Computed values

| Crystal | Symmetry | Case | Functional | Remark | Result | experiment |
|---|---|---|---|---|---|---|
| BiMgRb | P4/nmm | - | PBEsol | - | wavenumber of the lowest-lying optical phonon at the Brillouin zone centre (negative if imaginary) 52.34 cm-1 | - |
| B19′ TiNi | - | (010) in-plane biaxial strain of -4.5% | MEAM (force field) | doubtful: it relaxed to a cell whose proportions differ from the given one's by over 8% | wavenumber of the lowest-lying optical phonon at the Brillouin zone centre (negative if imaginary) 195.5 cm-1 | - |
| MoP | P-6m2 | - | PBE | - | wavenumber of the lowest-lying optical phonon at the Brillouin zone centre (negative if imaginary) 386.9 cm-1 | - |
| Zn2SSe | P63mc | - | PBE | - | wavenumber of the lowest-lying optical phonon at the Brillouin zone centre (negative if imaginary) 47.89 cm-1 | - |
| WTi | Cmmm | - | PET-MAD-S 1.6 (machine-learned potential) | - | wavenumber of the lowest-lying optical phonon at the Brillouin zone centre (negative if imaginary) 140.5 cm-1 | - |
| FeCo3 | Pm-3m | constrained to the Pt3Fe lattice | EAM (force field) | - | wavenumber of the lowest-lying optical phonon at the Brillouin zone centre (negative if imaginary) 133.7 cm-1 | - |
| MgAl2 | P-3m1 | - | PBEsol | - | wavenumber of the lowest-lying optical phonon at the Brillouin zone centre (negative if imaginary) 127.7 cm-1 | - |
| InScO3 | R-3 | - | PBEsol | - | wavenumber of the lowest-lying optical phonon at the Brillouin zone centre (negative if imaginary) 126.1 cm-1; average high-frequency dielectric constant 4.419; mean long-wavelength refractive index 2.102; ne − no -0.163 | - |
| SnGeO4 | Cmmm | +1% biaxial strain in the (001) plane | PBEsol | - | wavenumber of the lowest-lying optical phonon at the Brillouin zone centre (negative if imaginary) 122.4 cm-1 | - |
| SnO2 | P3221 | - | PBEsol | - | wavenumber of the lowest-lying optical phonon at the Brillouin zone centre (negative if imaginary) 96.25 cm-1; average high-frequency dielectric constant 3.966; mean long-wavelength refractive index 1.992 | SnO2 (P42/mnm): electronic permittivity = 4.05 (average over crystal directions); SnO2 (rutile, P42/mnm): refractive index = 2 (approximate) |
| In2NiCo | P4/mmm | (001) biaxial strain, ε∥ = -2.4%, ε⊥ = 0 | PBEsol | - | wavenumber of the lowest-lying optical phonon at the Brillouin zone centre (negative if imaginary) 126.1 cm-1 | - |
| full-Heusler MnCo2Si | - | - | MACE-MPA-0 (machine-learned potential) | - | wavenumber of the lowest-lying optical phonon at the Brillouin zone centre (negative if imaginary) 230.1 cm-1 | - |
| OsZnSrO4 | I4mm | - | MACE-MPA-0 (machine-learned potential) | - | wavenumber of the lowest-lying optical phonon at the Brillouin zone centre (negative if imaginary) -206.2 cm-1 | - |
| AlGaN2 | R3m | sheared by +2.25% between the [11-20] and [1-100] axes | PBEsol | - | wavenumber of the lowest-lying optical phonon at the Brillouin zone centre (negative if imaginary) 174.8 cm-1 | - |
| ScSi2NbO8 | I-4m2 | constrained to the LuSi2NbO8 lattice | PBE | - | wavenumber of the lowest-lying optical phonon at the Brillouin zone centre (negative if imaginary) 161.4 cm-1; average high-frequency dielectric constant 4.769; mean long-wavelength refractive index 2.184; ne − no 0.086 | - |
| NiRb2Te2 | Immm | - | AM05 | - | wavenumber of the lowest-lying optical phonon at the Brillouin zone centre (negative if imaginary) 41.20 cm-1 | - |
| In2PAs | R3m | - | PBE+D3(BJ) | - | wavenumber of the lowest-lying optical phonon at the Brillouin zone centre (negative if imaginary) 44.77 cm-1 | - |
| SiC | P63/mmc | uniaxial strain ∥ [11-20]: +1% | non-SCC DFTB (tight binding) | - | wavenumber of the lowest-lying optical phonon at the Brillouin zone centre (negative if imaginary) 444.9 cm-1 | - |
| Ga2YKSb2 | Pmm2 | - | SevenNet-l3i5 (machine-learned potential) | doubtful: it relaxed to a cell whose proportions differ from the given one's by over 8% | wavenumber of the lowest-lying optical phonon at the Brillouin zone centre (negative if imaginary) -59.37 cm-1 | - |
| HgCd2MgTe4 | Cm | - | MACE-MPA-0+D3(BJ) (machine-learned potential) | - | wavenumber of the lowest-lying optical phonon at the Brillouin zone centre (negative if imaginary) 20.14 cm-1 | - |
| GeC | P3m1 | -1.5% biaxial strain in the (0001) plane | r2SCAN | - | wavenumber of the lowest-lying optical phonon at the Brillouin zone centre (negative if imaginary) 106.3 cm-1 | - |
| Si2GeSn | P3m1 | uniaxial strain ∥ [1-100]: -2.25% | PBEsol | - | wavenumber of the lowest-lying optical phonon at the Brillouin zone centre (negative if imaginary) 56.86 cm-1 | - |
| Au3IrN | Pm-3m | - | SevenNet-0 (machine-learned potential) | - | wavenumber of the lowest-lying optical phonon at the Brillouin zone centre (negative if imaginary) -63.76 cm-1 | - |
| ZnMnCdS3 | Imm2 | - | PET-OMat-S (machine-learned potential) | not the ground state | wavenumber of the lowest-lying optical phonon at the Brillouin zone centre (negative if imaginary) 57.27 cm-1 | - |